Ba5P4 (Pnma): theory against experiment

### Volume
| source | value | notes |
|---|---|---|
| r²SCAN+rVV10 | 32.25 Å³/atom | calculated |
| PBEsol | 31.65 Å³/atom | calculated |
| expt. | 32.10 Å³/atom | diffraction |